According to GGA-PBEsol, the (0001) surface of beta-Si3N4 (P63/m) (4.4 Å film) has a calculated smallest direct gap of 1.244 eV. Measurements on bulk Si3N4 (Fd-3m) find a band gap of 5.05 eV.

According to WC, the (11-20) facet of HgMg3S3Se (#156) (8.3 Å film) has a calculated smallest direct gap of 2.245 eV.